Simulation summary

In experiments on AuCl3 (P21/c), a = 6.57, b = 11.04, c = 6.44 Å (X-ray cell quoted from Acta Cryst. 11, on the paper's own axes). In experiments on unstrained AuCl3 (monoclinic, P21/c), the density is 4.7 g/cm³ (298 K). When AuCl3 (space group P21/c) (+2% biaxial strain in the (001) plane) is calculated with r2SCAN+D3(BJ), the lattice constant a is 6.602 Å, the lattice parameter b is 11.15 Å, the unit cell dimension c is 6.256 Å, the mass per unit volume is 4.776 g cm⁻³, the mean NN distance is 2.283 Å and the d_min(Au–first shell) is 2.257 Å.
When Ta4Ni (space group Fmmm) is calculated with r2SCAN meta-GGA, the lattice constant a is 3.484 Å, the lattice parameter b is 4.410 Å, the unit cell dimension c is 21.59 Å, the mass per unit volume is 15.67 g cm⁻³ and the mean NN distance is 2.668 Å.
When Mg6RhPt5 (space group Cmmm) (-4.5% axial strain in the [010] direction) is calculated with r2SCAN meta-GGA, the lattice constant a is 4.248 Å, the lattice parameter b is 12.40 Å, the unit cell dimension c is 6.923 Å, the mass per unit volume is 11.15 g cm⁻³, the mean NN distance is 2.684 Å and the d_min(Mg–first shell) is 2.673 Å.
We ran r2SCAN meta-GGA on CsCuBr3 (space group I4/mmm) and found that its lattice constant a is 7.445 Å, its unit cell dimension c is 11.15 Å, its mass per unit volume is 4.687 g cm⁻³ and its mean NN distance is 2.640 Å.
When Al6N5As (space group R3) ((0001)-plane biaxial strain: +1%) is calculated with HSE06 hybrid DFT, the lattice constant a is 5.686 Å, the unit cell dimension c is 15.57 Å, the mass per unit volume is 3.506 g cm⁻³, the mean NN distance is 1.950 Å, the d_min(As–first shell) is 2.287 Å and the longest As bond length in the first coordination shell is 2.303 Å.
When MnGeCl4 (space group C2/m) is calculated with r2SCAN+rVV10, the lattice constant a is 11.79 Å, the lattice parameter b is 3.751 Å, the unit cell dimension c is 6.616 Å, the mass per unit volume is 3.114 g cm⁻³, the mean NN distance is 2.559 Å and the β (conventional cell) is 100.9 deg.
When Pb2RuTaO6 (space group P4/mmm) (P = 10 GPa) is calculated with r2SCAN meta-GGA, the lattice constant a is 3.962 Å, the unit cell dimension c is 7.890 Å, the mass per unit volume is 10.62 g cm⁻³, the mean NN distance is 2.100 Å, the d_min(Ru–first shell) is 1.981 Å and the longest Ru bond length in the first coordination shell is 2.005 Å.
When Mg2Ni10As3P (space group C2) is calculated with DFT (PBEsol), the lattice constant a is 7.416 Å, the lattice parameter b is 9.029 Å, the unit cell dimension c is 6.889 Å, the mass per unit volume is 7.250 g cm⁻³, the mean NN distance is 2.299 Å and the β (conventional cell) is 117.7 deg.
Experiment gives unstrained NbS (NiAs type, P63/mmc) a = 3.32, c = 6.46 Å (with excess S, X-ray powder diffraction). We ran r2SCAN meta-GGA on NiAs-type NbS (space group P63/mmc) (-3% uniaxial strain along [1-100]) and found that its lattice constant a is 3.233 Å, its unit cell dimension c is 6.683 Å, its mass per unit volume is 6.720 g cm⁻³, its mean NN distance is 2.515 Å, its d_min(S–first shell) is 2.515 Å and its longest S bond length in the first coordination shell is 2.523 Å.
When Al2B4N3As3 (space group Amm2) is calculated with r2SCAN+D3(BJ), the lattice constant a is 6.663 Å, the lattice parameter b is 3.158 Å, the unit cell dimension c is 16.49 Å, the mass per unit volume is 3.484 g cm⁻³ and the mean NN distance is 1.697 Å.
We ran r2SCAN meta-GGA on Sn3Ge2Si3 (space group P3m1) (P = 1 GPa) and found that its lattice constant a is 4.122 Å, its unit cell dimension c is 13.88 Å, its mass per unit volume is 4.762 g cm⁻³, its mean NN distance is 2.498 Å, its d_min(Sn–first shell) is 2.552 Å and its longest Sn bond length in the first coordination shell is 2.715 Å.
As measured, CS2 (phase not stated) at ambient pressure has a density of 1.5539 g/cm³ (157.5 K). We ran HSE06+D3 on CS2 (space group Pbcn) (P = 1.5 GPa) and found that its lattice constant a is 5.679 Å, its lattice parameter b is 7.385 Å, its unit cell dimension c is 6.908 Å, its mass per unit volume is 1.745 g cm⁻³, its mean NN distance is 1.539 Å and its d_min(C–first shell) is 1.539 Å.
We ran r2SCAN+D3(BJ) on Ta2WS4Se2 (space group P3m1) and found that its lattice constant a is 3.312 Å, its unit cell dimension c is 19.27 Å, its mass per unit volume is 7.544 g cm⁻³ and its mean NN distance is 2.486 Å.
As measured, PtNi3 (Pm-3m) has a = 3.67 Å (cP4). When L12 PtNi3 is calculated with DFT (PBEsol), the lattice constant a is 3.599 Å, the mass per unit volume is 13.22 g cm⁻³, the mean NN distance is 2.545 Å, the d_min(Pt–first shell) is 2.545 Å and the longest Pt bond length in the first coordination shell is 2.545 Å.
We ran DFT (PBEsol) on FeIr2 (space group Fmmm) and found that its lattice constant a is 3.789 Å, its lattice parameter b is 3.790 Å, its unit cell dimension c is 10.89 Å, its mass per unit volume is 18.69 g cm⁻³ and its mean NN distance is 2.577 Å.
We ran DFT (PBEsol) on Ba2NbMoO6 (space group Fm-3m) (P = 20 GPa) (remark: not the ground state) and found that its lattice constant a is 7.858 Å, its mass per unit volume is 7.659 g cm⁻³, its mean NN distance is 2.123 Å, its d_min(Ba–first shell) is 2.778 Å, its longest Ba bond length in the first coordination shell is 2.778 Å and its relative volume change is -8.261 %.